According to HISS, SnGe12Si3 in P3m1 (+3% biaxial strain in the (0001) plane) has an atomic volume of 23.8 A^3/atom.
At the MACE-MPA-0 (machine-learned potential) level, CoHfMoZr in P4mm, no. 99 shows an atomic volume of 17.3 A^3/atom.
At the SevenNet-l3i5 (machine-learned potential) level, Ba2In3Mg in Cm, no. 8 (-1.5% isotropic strain within the (001) plane) shows an atomic volume of 33.0 A^3/atom.
According to PBEsol, As2AuCs4Cu in C2/m, no. 12 (at p = 4 GPa) has an atomic volume of 29.2 A^3/atom.
At the MACE-MPA-0 (machine-learned potential) level, BeZn2CdSeTe3 in Pm shows an atomic volume of 28.0 A^3/atom.
At the vdW-DF2 level, Au3SbSe4 in I-42m, no. 121 shows an atomic volume of 31.0 A^3/atom.
According to r2SCAN, CdMgS2Se2Zn2 in Pm, no. 6 has an atomic volume of 23.3 A^3/atom.
At the HISS level, Ba2Cu2HfSe4S in Cm shows an atomic volume of 24.8 A^3/atom.
According to r2SCAN, In2S2Te in I41md, no. 109 has an atomic volume of 32.2 A^3/atom.
According to r2SCAN+D3(BJ), SSeZr in P63mc, no. 186 has an atomic volume of 24.4 A^3/atom.
At the r2SCAN+rVV10 level, Ag2BaSe4Si in I-42m, no. 121 shows an atomic volume of 25.7 A^3/atom.
According to BEEF-vdW, VSe in P-6m2 has an atomic volume of 15.8 A^3/atom. In the lab, VSe (P63/mmc) shows a volume of 16.59 Å³/atom (diffraction).
At the MACE-MPA-0 (machine-learned potential) level, TaMoN in P4/nmm shows an atomic volume of 12.2 A^3/atom. Experimentally, it has a volume of 12.34 Å³/atom (diffraction).
At the LDA level, Hg3MgS2Te2 in R3m, no. 160 shows an atomic volume of 28.7 A^3/atom.
According to GFN1-xTB (tight binding), SiGe in P21 has an atomic volume of 21.3 A^3/atom.
According to r2SCAN-L, Au2PRbS4 in I222, no. 23 has an atomic volume of 26.2 A^3/atom.